ZrFeRhGa (F-43m, #216), at a pressure of 6 GPa / HSE06 (remark: without LO-TO splitting) / maximum zone-center phonon frequency (no LO-TO splitting): 264 cm-1
YPt2Cu (I4/mmm, #139) / r2SCAN+SOC / volume per atom: 17 A^3/atom
CdBe2S2Se (Imm2), +0.8% uniaxial strain along [100] / r2SCAN / volume per atom: 18 A^3/atom
rhombohedral BaTiO3 / r2SCAN / a: 5.680 Å / lattice constant c: 6.993 Å / D_calc: 5.947 g/cm3 / average nearest-neighbor distance: 2.052 Å / shortest O–neighbor distance in the first coordination shell: 1.871 Å / maximum distance from O to its first-shell neighbors: 2.164 Å [measured: a = 5.656, c = 6.953 Å (diffraction); BaTiO3 (phase II): density = 6.02 g/cm³ (calculated density, as from X-ray cell)]
TiTa2Sb (Ama2, #40) / r2SCAN (remark: doubtful) / dimensionless electron–phonon coupling λ_el-ph: 1.089 / mean free path of electrons at 300 K: 1.373 nm
CaTiZnGa (F-43m, #216), cell parameters taken from CaScZnGa / TPSS / net magnetic moment μ: 0.3 μ_B/atom
Ba2ZnWO6 (Fm-3m), +1.2% biaxial strain in the (110) plane / DD-RSH-CAM / theoretical band gap: 5.6 eV
Zr2VAl3 (R-3m, #166), +2.4% [0001] uniaxial strain, lateral dimensions fixed / HSE12s / theoretical band gap: 0.0 eV